DFT results

1. tetragonal Cs₂AgBiI₆ (space group I4/m): HSE calculated E_g 1.73 eV
2. rhombohedral BiAu₃I₆ (space group R3): r2SCAN+rVV10 density 7.03 g/cm^3, energy relative to the most stable decomposition products 38 meV/atom, cohesive energy 2.46 eV/atom
3. ZrNCl (space group R-3m): HSE calculated E_g 2.72 eV; vs measured: band gap = 3.0 eV
4. Sr2CuTaO6 (space group I4/m): r²SCAN density 7.02 g/cm^3, energy relative to the most stable decomposition products 26 meV/atom, cohesive energy 5.89 eV/atom